Formula; Space group; System; Theory; Remark; Result; experiment
ordered Sn0.25Si0.25Ge0.5; Pm; cobalt replacing silicon (site 1 of 3), 1/6 substitution; r2SCAN+rVV10; doubtful: it includes the strain energy of another functional's geometry; substitution energy 1.55 eV; -
hexagonal MoP; -; -; DFT-LDA; -; "near-Fermi-level density of states (DOS, window half-width ≈ 0.2 eV) 0.409 states/eV per atom; Fermi velocity averaged over the Fermi surface 5.989 10⁵ m/s"; -
Tl2ZnICl3; P21; -; AM05; -; CBM effective mass 0.88 m0; -
W4Mo; Fmmm; (010) surface, 4.5 Å film; revPBE; -; near-Fermi-level density of states (DOS, window half-width ≈ 0.2 eV) 1.007 states/eV per atom; -
orthorhombic Ni3Sb; -; (100) facet, 8.6 Å slab; DFT (PBE); -; "average nearest-neighbour interatomic distance 2.568 Å; film thickness measured between the outermost atomic centers 6.735 Å; minimum interatomic distance 2.541 Å"; -
GaN; -; (110)-oriented film, thickness of about 8 Å, with substitution of the outermost Ga by In; r2SCAN meta-GGA; -; VBM depth below vacuum 4.68 eV; -
HfMoN2; P-6m2; -; rVV10; -; near-Fermi-level density of states (DOS, window half-width ≈ 0.4 eV) 0.540 states/eV per atom; -
ordered Ga0.25Al0.75N; P3m1; -; PBE+D4; -; theoretical direct band gap 3.435 eV; Ga0.25Al0.75N (alloy, wurtzite, P63mc): band gap = 5.25 eV (film, 300 K, deep-UV photoluminescence)
HfO2; -; (001) film, about 8 Å thick, with Si for the outermost Hf; HSE06@PBE; -; theoretical electronic band gap 5.31 eV; -
BaSrF2I2; R-3m; Rb substituting for Ba, 1 in 4; DFT-LDA; doubtful: the moment doesn't fit the electron count, so bands are partly filled on this k-mesh; "total spin magnetic moment of the cell 0.516 μB; largest on-site spin moment 0.072 μB"; -
ordered In0.5Ga0.5As; P3m1; zinc replacing gallium, 1-in-9 doping, with -1.5% equibiaxial strain parallel to (0001); PET-MAD-S 1.6 (machine-learned potential); -; substitution energy 0.43 eV; -
ZrTi2N3; Immm; (001) surface, 4.6 Å film; DFT (PBEsol); doubtful: it includes the strain energy of another functional's geometry; E_surf 3.30 J/m^2; -